Within MS1, tetragonal Sc₄GaN₅ (space group I4/m) is found to have an average volume per atom of 11.2 Å³/atom.
Within MACE-MPA-0 (machine-learned potential), tetragonal EuFeCoP₂ (space group I-4m2) (remark: without LO-TO splitting) is found to have a highest Γ-point phonon frequency of 387 1/cm.
Within GGA-PBEsol, hexagonal Nb₄InC₂P (space group P-6m2) is found to have an average volume per atom of 14.4 Å³/atom.
rhombohedral BaSbO₃ (space group R-3) (-2.25% equibiaxial strain in (11-20), other strain components zero) was studied in GW (G₀W₀@r2SCAN), where its calculated VBM–CBM gap equals 1.71 eV. As measured, unstrained BaSbO3 (breathing-distorted cubic perovskite, Fm-3m) has a smallest direct gap of 2.54 eV (powder, 300 K, diffuse reflectance spectroscopy).
trigonal YAlN₂ (space group P3m1) was studied in GW (G₀W₀@r2SCAN), where its calculated VBM–CBM gap equals 2.75 eV.
Within GGA-PBEsol, MgSc2Pd3 (space group P4/mmm) (at 2.5 GPa) (remark: doubtful) is found to have a density of states N(E) averaged over approximately E_F ± 0.2 eV of 0.483 states/eV per atom.
Within MS2, hexagonal MoN (space group P6₃/mmc) (+0.75% uniaxial strain parallel to [0001]) is found to have a calculated VBM–CBM gap of 0.00 eV. When unstrained MoN (phase not stated) is measured, the band gap is 0 eV (a metal, no gap).
Ti2GaB3 (space group Imm2) was studied in r²SCAN, where its average bond length from Ga to its 3 closest atoms equals 2.029 angstrom.